Calculated properties

compound & symmetry & system & theory & volume [Å³/atom] & experiment \\
\hline
B20 cobalt monosilicide & P2$_{1}$3, #198 & 1.5 GPa & GGA-PBEsol & 10 & - \\
zinc-blende boron monophosphide & - & ε$_{biax}$ = +1.5% in the (001) plane & PET-OMat-S (machine-learned potential) & 12 & unstrained BP (F-43m): volume = 11.68 Å³/atom (diffraction) \\
TiAl3-type TlPd$_{3}$ & - & - & PET-OMAD-S (machine-learned potential) & 16 & volume = 16.11 Å³/atom (diffraction) \\
Al$_{2}$BSb$_{3}$ & I$\bar{4}$m2, #119 & - & r²SCAN & 26 & - \\
rhombohedral LaAlO3 & R-3c & at 6 GPa & GGA-PBEsol & 10 & LaAlO3 (R-3c) at ambient pressure: volume = 11.05 Å³/atom (diffraction) \\
vacancy-ordered double perovskite rubidium hexachlorotitanate(IV) & - & - & LDA & 24 & volume = 27.13 Å³/atom (diffraction) \\
In$_{2}$BP$_{3}$ & I$\bar{4}$m2, #119 & - & GGA-PBE & 21 & - \\
lithium calcium germanate & I$\bar{4}$2m, #121 & - & rigid-ion Morse (force field) & 11 & volume = 10.89 Å³/atom (diffraction) \\
Sc$_{2}$AlN$_{3}$ & P$\bar{3}$m1, #164 & ε$_{biax}$ = +3% in the (10$\bar{1}$0) plane & GGA-PBEsol & 11 & - \\
white tin (elemental tin) & - & ε$_{biax}$ = +3% in the (001) plane & GGA-PBEsol & 28 & unstrained Sn (I41/amd): volume = 27.05 Å³/atom (diffraction) \\
8H-carborundum & P6$_{3}$mc, #186 & initially P63mc, polymorph 2 & PET-OMAD-S (machine-learned potential) & 10 & volume = 10.34 Å³/atom (8-layer polytype, diffraction) \\
Ga3P2Sb & I-4m2 & - & PBEsol+D3 & 23 & - \\
AgInS2 & R-3m & - & PET-OMAD-S (machine-learned potential) & 19 & volume = 19.76 Å³/atom (diffraction) \\
greenockite (cadmium(II) sulfide) & - & 1.5 GPa & Stillinger-Weber (force field) & 24 & CdS (P63mc) at ambient pressure: volume = 25.12 Å³/atom (diffraction) \\
rock-salt MgS & Fm-3m & +2% uniaxial strain along [001] & r²SCAN & 18 & unstrained MgS (Fm-3m): volume = 17.61 Å³/atom (diffraction) \\
Ta$_{2}$CSi & Pmm2, #25 & - & GGA-PBEsol & 14 & - \\